First-principles data

r2SCAN gives Zr$_{5}$CN$_{4}$ in C2/m, monoclinic ((100) plane strained biaxially by -0.8%) a V/N of 12.2 Å^3/atom.
PBE predicts that tetragonal WSi2 in I4/mmm has a V/N of 13.7 Å^3/atom. Experimentally, it has a volume of 13.48 Å³/atom (diffraction).
PBEsol predicts that PtSe in F-43m, cubic has a V/N of 22.1 Å^3/atom.
PBE gives InSc$_{6}$YN$_{8}$ in C2/m, monoclinic a V/N of 12.2 Å^3/atom.